Ca1 Sc1 Zn4 (space group Pmmm, No. 47), -1% biaxial strain in the (001) plane; PET-MAD-S 1.6 (machine-learned potential); volume 18.5 Å³/atom
zircon-type yttrium orthovanadate, +1.5% uniaxial strain along [001]; r2SCAN; volume 13.4 Å³/atom [experiment: unstrained YVO4 (I41/amd): volume 13.28 Å³/atom (diffraction)]
WRuPtNi (space group Pmmm); PET-OMat-S (machine-learned potential); volume 14.0 Å³/atom
Ge1 Ta1 V1 (space group P4/nmm, No. 129); r2SCAN+rVV10; volume 15.0 Å³/atom
Br4 Rb1 S1 Ta1 (space group C2, No. 5); PET-OMat-S+D3(BJ) (machine-learned potential); volume 30.6 Å³/atom
Rb2V2Br5Cl (space group Amm2); r2SCAN (remark: not the ground state); volume 30.4 Å³/atom
ordered ZnSe0.25S0.5Te0.25 (space group Pmm2, No. 25); r2SCAN+rVV10; volume 22.2 Å³/atom
Ag1 Al4 Cu3 (space group Cmmm, No. 65); r2SCAN; volume 13.9 Å³/atom
Pb1 S1 Se1 Sn1 (space group P2/m, No. 10); SOGGA; volume 25.6 Å³/atom
ZrMoC2 (space group R3m); HSE06; volume 14.2 Å³/atom
Al1 Co1 Zn1 Zr1 (space group F-43m, No. 216); HISS; volume 14.5 Å³/atom
SrAsH (space group P21/m); PBEsol0+SOC; volume 21.6 Å³/atom